Calculated properties

With CHGNet 0.3.0 (machine-learned potential), we obtain for TaAlSi (P21/m) (-0.75% biaxial strain in the (010) plane) a volume of 15.5 Å³ per atom.
Calculations on KLaZrSnO6 (I-4) with CHGNet 0.3.0 (machine-learned potential) yield a volume of 14.0 Å³ per atom.
With PET-OMat-S (machine-learned potential), we obtain for Cu3AsTe4 (Pmn21) (-0.75% biaxial strain in the (001) plane) a volume of 27.0 Å³ per atom.
With MACE-MPA-0 (machine-learned potential), we obtain for BaMgAg5P2 (P4/mmm) a volume of 19.9 Å³ per atom.
With GGA-PBEsol, we obtain for Ti3MoAl2 (P4/mmm) a volume of 15.7 Å³ per atom.
Calculations on MnAs (Pnma) with GGA-PBEsol yield a volume of 13.6 Å³ per atom.
Calculations on CH6N4O4 (P21/c) (at 4 GPa) with r²SCAN+D3(BJ) yield a volume of 7.6 Å³ per atom. Measurements on CH6N4O4 (P21/c) at ambient pressure find a volume of 9.09 Å³/atom (296 K, diffraction).
With HSE, we obtain for In4Ga2P5As (P3m1) (+3% uniaxial strain along [1-100]) a volume of 24.6 Å³ per atom.
With GGA-PBEsol, we obtain for Cd3HfRh8 (P3m1) a volume of 15.8 Å³ per atom.
With HSE03, we obtain for bcc In a volume of 27.2 Å³ per atom. In experiments on In (I4/mmm), the volume is 26.14 Å³/atom (diffraction).
With r²SCAN, we obtain for Ruddlesden-Popper Ba2ZrO4 (I4/mmm) (+1% uniaxial strain along [001]) a volume of 17.0 Å³ per atom. In experiments on unstrained Ba2ZrO4 (I4/mmm), the volume is 17.16 Å³/atom (diffraction).
With HSE06+D3(BJ), we obtain for C14H8S6 (P21/c) (at 1 GPa) (remark: doubtful: the cell isn't fully relaxed) a volume of 11.9 Å³ per atom. In experiments on C14H8S6 (P21/c) at ambient pressure, the volume is 13.42 Å³/atom (298 K, diffraction).
With N12, we obtain for Au9AlSn2 (P4/mmm) a volume of 18.1 Å³ per atom.
Calculations on TaPt2SSe5 (P3m1) with rVV10 yield a volume of 22.2 Å³ per atom.
Calculations on Ga2STe2 (R-3m) with rev-vdW-DF2 yield a volume of 24.6 Å³ per atom.
Calculations on Sr4Sc2C (I41/amd) (at 1.5 GPa) with GGA-PBEsol yield a volume of 32.4 Å³ per atom.